| crystal | symmetry | system | theory | remark | result | experimental value |
|---|---|---|---|---|---|---|
| In₅Se₆Sn | P1̄ | close pair | r2SCAN | - | electronic DOS in a window of about ±0.4 eV centered on the Fermi energy 0.083 states/eV per atom | - |
| Cu₂S₃Zr | C2/m | - | PBEsol | - | calculated bandgap energy 0.41 eV | - |
| Ba₂Ga₅SnSr₃ | P6̄m2 | - | PBEsol | - | electronic DOS in a window of about ±0.4 eV centered on the Fermi energy 0.382 states/eV per atom | - |
| InNi₂Y | P6₃/mmc | V(Ni)⁰ center, 32-atom cell | r2SCAN | - | electronic DOS in a window of about ±0.4 eV centered on the Fermi energy 0.651 states/eV per atom | - |
| Sc4Sb2AsTe | P2/m | - | HSE06 | - | electronic DOS in a window of about ±0.4 eV centered on the Fermi energy 0.271 states/eV per atom | - |
| Cs₆KNaS₄ | I4̄2m | - | PBEsol | - | cell volume per atom 39.8 Å3/atom | - |
| Ca₄InZn₃(100) | I4/mmm | 10.4 Å film | r2SCAN | doubtful | electronic DOS in a window of about ±0.2 eV centered on the Fermi energy 0.512 states/eV per atom | - |
| ordered Sr₀.₅Ca₀.₅Te₂ | P4/nbm | V(Sr)⁰ center, 24-atom cell | r2SCAN | - | calculated largest eigenvalue gap in the neighborhood of the Fermi level 0.459 eV; calculated energy gap between occupied and unoccupied states 0.000 eV | - |
| Ba₂Rh(112̄0) | P3̄m1 | 11.1 Å film | PBEsol | - | surface energy γ 0.34 J m⁻² | - |
| Se₃SiY₄(100) | I4/mmm | 5.7 Å film | SG4 | doubtful | electronic DOS in a window of about ±0.2 eV centered on the Fermi energy 0.400 states/eV per atom | - |
| Y4BSe3 | Cmmm | - | r2SCAN | - | Debye temperature Θ_D from the average sound velocity 368.0 K | - |
| 24R-CSi | R3m | O(C) center (site 3 of 8), 3.12% O | r2SCAN | - | length of lattice vector a 3.083 Å; lattice constant c 60.51 Å; average distance from the impurity site to the 4 nearest atoms 2.151 Å; relative change in mean atomic volume 0.449 % | - |
| S₈V₅ | C2/m | - | LDA | doubtful: the moment doesn't fit the electron count, so bands are partly filled on this k-mesh | maximum local spin moment 1.934 Bohr magnetons | ordered moment = 1.5 μB (for V, neutron diffraction) |
| cubic InN | - | Pt(In) center, 1 in 27 | LDA | - | calculated energy gap between occupied and unoccupied states 0.000 eV | - |
| Hf₂S₁₀SnTi₂ | - | As(S) center (next to 1 Sn and 2 Ti) in a sheet, 1 in 30 | r2SCAN | doubtful | energy of substitution 2.52 eV | - |
| Cs₂MgSnTe₄(100) | I4̄2m | 4.5 Å film | PBEsol | - | surface energy γ 0.19 J m⁻² | - |
| Cs4RuO4 | I4/m | (001) surface, 5.9 Å film | BEEF-vdW | not the ground state; doubtful: the result may have an error that comes from the set-up or the analysis | calculated bandgap energy 0.19 eV | - |
| V2Al3 | P4/m | (110) surface, 8.5 Å film | HSE06 | - | electronic DOS in a window of about ±0.2 eV centered on the Fermi energy 0.410 states/eV per atom | - |
| N₅NbTi₂Zr₂ | R3m | Nb(Ti)⁰ center (site 2 of 2), 40-atom cell | r2SCAN | doubtful: the cells may differ in a second way, such as a distortion that only some of them made, so their differences needn't come from the stated change | electronic DOS in a window of about ±0.4 eV centered on the Fermi energy 0.376 states/eV per atom | - |
| ordered Ga₀.₅Al₀.₅Bi(112̄0) | R3m | 11.2 Å film | HSE06 | doubtful: it includes the strain energy of another functional's geometry | surface energy γ 0.41 J m⁻² | - |
| Be₁₂Nb | I4/mmm | Be(Nb)⁰ center, 52-atom cell, Nb-rich | PBEsol | - | E_f 3.45 eV | - |
| CoO(112̄0) | P6₃mc | 8.6 Å film | HSE06 | not the ground state; doubtful | EA 4.61 eV | - |
| Ba₂LaO₆Ta | C2/m | Sr(La) center, 1 in 4 | PBEsol | - | M_tot per cell 0.925 Bohr magnetons; maximum local spin moment 0.060 Bohr magnetons | - |
| As₅Ga₅InP | Pm | - | rev-vdW-DF2 | - | calculated largest eigenvalue gap in the neighborhood of the Fermi level 0.263 eV; calculated energy gap between occupied and unoccupied states 0.263 eV | - |
| Al₄Mg₅Zn₄ | P1̄ | V(Mg)⁰ center (4-fold site), 26-atom cell, from the pure elements | LDA | doubtful: it includes the strain energy of another functional's geometry | E_f 1.24 eV | - |
| ordered Hf₀.₆Ti₀.₄N | I4/mmm | - | GAM | - | electronic DOS in a window of about ±0.4 eV centered on the Fermi energy 0.411 states/eV per atom | - |
| AgBaZn₂(112̄0) | R3m | 11.2 Å film | r2SCAN+SOC | - | electron work function 2.99 eV | - |
| AlB2-type MnB2 | P6/mmm | Cd substituting for Mn, 1 in 8 | PBEsol+DMFT | - | largest long-lived d-shell local moment in the paramagnetic state 2.576 Bohr magnetons; maximum instantaneous local moment of a d shell 3.025 Bohr magnetons | - |
| Al₂Mn₂V₃ | R3̄m | v(V)⁰ center (4-fold site), 28-atom cell | r2SCAN | doubtful: the cells may be in different spin or electronic states, so their differences needn't come from the stated change | spin polarisation in the vicinity of the Fermi level -0.47 %; M_tot per cell 11.15 Bohr magnetons | - |
| Cl₃Tc | C2/m | - | PBEsol+DMFT | - | calculated bandgap energy 0.00 eV | - |
| BiInMgSn(110) | P4mm | 9.7 Å film | PET-MAD-S 1.6 (machine-learned potential) | - | surface energy γ 0.37 J m⁻² | - |
| YAg2In | - | (110) film, about 10 Å thick, with Au for the outermost Ag | PBEsol | - | electronic DOS in a window of about ±0.2 eV centered on the Fermi energy 0.492 states/eV per atom | - |